Formula	Symmetry	Case	Functional	Remark	Result	measured
TiNi7	Fm-3m	vanadium-on-Ti substitution, sublattice concentration 1/4	HISS	-	maximum spin magnetic moment on a single atom 2.084 Bohr magnetons	-
anti-rutile Ti2N	-	point defect V_Ti^{0}, 24-site supercell	r²SCAN	-	average outward displacement of the defect's nearest neighbors 0.028 Å; largest host-atom relaxation distance 0.112 Å	-
alpha-V2O5	Pmmn	-	r²SCAN	-	lattice constant a 3.549 Å; b lattice parameter 11.59 Å; unit cell dimension c 4.272 Å	a = 3.545, b = 11.498, c = 4.345 Å (diffraction, on the paper's own axes)
Sc3Cu4Si2	P-62m	point defect Cu_Si^{0}, 27-site supercell	r²SCAN	-	electronic density of states near the Fermi level (within about 0.4 eV) 0.564 states/eV per atom	-
ZrCuSiP	P4/nmm	-	WC	doubtful	electronic density of states near the Fermi level (within about 0.4 eV) 0.179 states/eV per atom	-
Hg2Zn3S4Se	I-4m2	(100) facet, 3.9 Å thick layer	r2SCAN+D3(BJ)-ATM+SOC	doubtful: it includes the strain energy of another functional's geometry	surface energy σ 0.40 J/m^2	-
Co3Al4	R-3m	(0001) facet, 12.8 Å thick layer	HSE03	-	calculated bandgap 0.00 eV	-
YZr5In6	Immm	-	LDA	-	calculated bandgap 0.00 eV	-
Mn2Fe2CoNi11	Pmmm	-	PBEsol	-	electronic density of states near the Fermi level (within about 0.4 eV) 0.907 states/eV per atom; near-EF spin polarization -12.32 %; maximum spin magnetic moment on a single atom 3.094 Bohr magnetons	-
AmOCl	P4/nmm	(101) facet, 13.6 Å thick layer	PBEsol	-	average nearest-neighbour interatomic distance 2.465 Å; slab thickness d between the centres of the outermost atoms 14.32 Å; minimum distance between any two atoms 2.155 Å	-
VPt12Pd3	P4/mmm	-	r²SCAN	-	electronic density of states near the Fermi level (within about 0.4 eV) 1.299 states/eV per atom	-
KAuTe2	P4/mbm	-	SCAN+rVV10	doubtful	reciprocal of the direction-averaged inverse hole effective mass 1.202 m_0	-